How well do first-principles methods describe C4H4N6O2 (P21/c)?

Volume
- calculated, r²SCAN+rVV10: 9.04 Å³/atom
- experiment: 9.66 Å³/atom (295 K, diffraction)
- experiment: 10.56 Å³/atom (170 K, diffraction)
- experiment: 10.34 Å³/atom (296 K, diffraction)